First-principles data

| formula | space group | case | method | cell volume per atom [A^3/atom] | measured |
|---|---|---|---|---|---|
| SiO2 | R32, #155 | pressure: 5 GPa | BKS (force field) | 14.6 | SiO2 (P3121) at ambient pressure: volume = 12.58 Å³/atom (diffraction) |